Computed values

Within PBE0@PBE, Hf3 O8 Zr1 (space group #115) (under biaxial strain of -1.2% in the (001) plane) is found to have a theoretical band gap of 7.2 eV.

When Al2 Ga1 N3 (alloy, P63mc) is measured, the band gap is 4.87 eV (film, optical transmittance and reflectance). Al2 Ga1 N3 (space group #8) (+2% uniaxial deformation along [100]) was studied in HSE06@PBE, where its theoretical band gap equals 4.3 eV.

Within r2SCAN, Al4 As3 Sb1 (space group #215) (under biaxial strain of -0.75% in the (001) plane) is found to have a theoretical band gap of 1.1 eV.

Within HSE06@PBE, Al1 As3 Ga3 Sb1 (space group #8) (-1.6% uniaxial deformation along [001]) is found to have a theoretical band gap of 1.1 eV.

Within B3LYP, Al1 Ga1 N4 Sc2 (space group #156) is found to have a theoretical band gap of 4.5 eV.

YLuSi2O7 (space group C2/m) (-1% biaxial strain in the (100) plane) was studied in HSE06@PBE, where its theoretical band gap equals 6.7 eV.

Within PBE0@PBE, Pb1 Se1 Te1 Zn1 (space group #156) is found to have a theoretical band gap of 1.8 eV.

Within HSE06, N2 S1 Ti2 (space group #36) (at a pressure of 8 GPa) is found to have a theoretical band gap of 0.0 eV.

Within HSEsol, Al3 As6 B2 Ga1 (space group #8) (under biaxial strain of -1% in the (001) plane) is found to have a theoretical band gap of 1.0 eV.

Al2 In1 N3 (space group #156) (keeping the GaAl2N3 lattice) was studied in GW (G0W0 from PBE), where its theoretical band gap equals 2.7 eV.

Within PBE, a nanosheet of GaCl3 (gallium(III) chloride) is found to have a theoretical band gap of 3.8 eV.

Within PBE, Cd2TeS (space group P-4m2) is found to have a theoretical band gap of 0.5 eV.

A nanosheet of Bi3 Sb1 Te6 was studied in PBE, where its theoretical band gap equals 0.9 eV.

PtFe3SiS2 (space group R-3m) (on the lattice of PtCo3SiS2) was studied in PBE, where its theoretical band gap equals 0.0 eV.

AlBN2 (space group C2/m) was studied in HSE06@PBE, where its theoretical band gap equals 4.3 eV.

Within HSE06, Ca2OsH6 (space group Fm-3m) (-1% biaxial strain in the (110) plane) is found to have a theoretical band gap of 4.1 eV.

Within GFN1-xTB (tight binding), Mo3 S5 Se3 Sn1 (space group #156) (-2% uniaxial deformation along [11-20]) (remark: doubtful: it relaxed to a cell whose proportions differ from the given one's by over 8%) is found to have a theoretical band gap of 0.4 eV.

When unstrained LaAlO3 (perovskite, R-3c) is measured, the band gap is 5.6 eV. Within PBE+D3, rhombohedral LaAlO3 (space group R-3c) (+1% biaxial strain in the (0001) plane) is found to have a theoretical band gap of 4.0 eV.

Within PBEsol, La1 Ru1 Si1 (space group #129) (-4.5% (001) biaxial strain, out-of-plane dimension fixed) is found to have a theoretical band gap of 0.0 eV.

Cd2 Ga1 In1 O8 Sc2 (space group #12) was studied in SCAN, where its theoretical band gap equals 2.2 eV.

Bi1 O6 Pb2 Ta1 (space group #38) (under biaxial strain of +0.5% in the (001) plane) was studied in HSE06@PBE (remark: doubtful: the step to a band edge, which was taken from another method's bands, may not hold here), where its theoretical band gap equals 2.4 eV.

Within PBEsol, Ca1 Mn1 S1 Se1 (space group #8) (-0.8% uniaxial deformation along [100]) is found to have a theoretical band gap of 0.5 eV.

Nb1 Ni8 Ta3 (space group #156) (under +4.5% shear between [0001] and [1-100]) was studied in r2SCAN, where its theoretical band gap equals 0.0 eV.

Pb1 Sb2 Te4 (space group #166) was studied in rev-vdW-DF2, where its theoretical band gap equals 0.2 eV.

Cd5 Hg1 S6 (space group #156) was studied in GLLB-SC, where its theoretical band gap equals 1.7 eV.

Hf1 O8 Sn3 (space group #12) was studied in HSE06@PBE, where its theoretical band gap equals 3.7 eV.

Be1 Br1 Cl1 (space group #46) (+1% uniaxial deformation along [001]) was studied in HSE06@PBE, where its theoretical band gap equals 7.0 eV.

Nb1 O8 Ti1 V2 (space group #35) was studied in r²SCAN+rVV10, where its theoretical band gap equals 0.0 eV.

Experimentally, GeO2 (rutile, P42/mnm) at ambient pressure has an optical gap of 5.35 eV (direct-allowed transition). Within GW (G0W0 from PBE), rutile germanium oxide (at a pressure of 15 GPa) is found to have a theoretical band gap of 4.2 eV.

As1 Au1 O6 Sn2 (space group #25) was studied in PBE+D3(BJ), where its theoretical band gap equals 0.3 eV.

In experiments on WS2 (P63/mmc), the band gap is 1.4 eV (layered van der Waals crystal, 300 K, ionic liquid-gated ambipolar transistor transfer curves). Within HSE06@PBE, tungstenite (tungsten disulphide) (space group #194) is found to have a theoretical band gap of 1.5 eV.

Within PBE+D3(BJ), Mo2 Nb1 Re1 S8 (space group #44) is found to have a theoretical band gap of 0.7 eV.